When tetragonal LuPb2 (I4/mmm) is calculated with r2SCAN, the magnetic moment is 0.0 Bohr magnetons per atom.

When orthorhombic Gd5Y3O12 (I212121) is calculated with r2SCAN (remark: the magnetic order is undecided), the highest magnetic moment on any atom is 6.85 Bohr magnetons, the magnetisation μ0M is 0.26 T and the ferromagnetic stabilization energy relative to the lowest competing magnetic order is -4 meV per magnetic atom.

We ran r2SCAN on rhombohedral Ni6ZnGa8 (R-3) and found that its formation energy per atom is -0.4 eV/atom.

We ran HSE06+D3 on monoclinic germanium arsenide (C2/m) and found that its calculated Eg is 0.7 eV. Experimentally, it has a band gap of 0.8 eV (monoclinic layered, single crystal, 77 K, scanning tunnelling spectroscopy).